compound, space group, case, measured, theory, remark, result
(100)-oriented HfTiO4 surface, No. 119, 5.8 Å film, "HfTiO4 (orthorhombic, Pbcn): optical gap = 3.42 eV (film, as deposited, indirect allowed transition, XPS Hf:Ti 0.48:0.52, optical absorption)", r2SCAN meta-GGA, -, calculated band-gap energy 2.98 eV
2H-WS2, No. 194, "2D sheet, 1 layer", -, PET-OMat-S (machine-learned potential), doubtful: it includes the strain energy of another functional's geometry, E_form -0.83 eV/atom
Mo3WTe8, -, sheet, -, revPBE, -, "near-Fermi-level density of states (DOS, window half-width ≈ 0.4 eV) 0.270 states/eV per atom"
CaZrCo4Si4, No. 12, -, -, r2SCAN meta-GGA, -, "near-Fermi-level density of states (DOS, window half-width ≈ 0.4 eV) 0.475 states/eV per atom"
3R-MoS2, No. 160, "2D sheet, 4 layers", "MoS2 (2H monolayer, P63/mmc): ionisation energy = 6.02 eV (monolayer, UPS)", r2SCAN meta-GGA, doubtful, ionisation energy 5.47 eV
(0001)-oriented MnCo2 surface, No. 164, 17.6 Å film, -, DFT-LDA, doubtful, ⟨dNN⟩ 2.362 Å; film thickness measured between the outermost atomic centers 15.56 Å; minimum interatomic distance 2.336 Å
SnSi4C5, P3m1, "neutral C-on-Si antisite (site 2 of 4), 40-atom cell", -, RPBE, -, calculated largest Eg near the Fermi energy 0.330 eV; calculated E_LUMO − E_HOMO 0.330 eV
(100)-oriented BeCdSn2P4 surface, No. 82, 11.3 Å film, -, DFT (PBE), -, specific surface energy 0.68 J m-2
Y3BiO4SeS, No. 38, -, -, TPSS, doubtful: it includes the strain energy of another functional's geometry, formation energy referenced to the Amm2 phases of Y3BiO4Se2 and Y3BiO4S2 2.812 meV per atom
In2GaNAs2, No. 156, "neutral N on the As site (N_As) (next to 4 In), 24-atom cell, from the pure elements", -, r2SCAN meta-GGA, doubtful: it includes the strain energy of another functional's geometry, defect formation energy 1.16 eV
Sn3GeSi8, No. 1, -, -, DFT (PBE), -, hole eff. mass (directional harmonic avg.) 0.153 m_0
vacancy-ordered double perovskite Cs2PbCl6, -, "Ga-for-Pb substitution (Ga_Pb), 1 in 4", -, PET-OMat-S+D3(BJ) (machine-learned potential), -, substitution energy -0.08 eV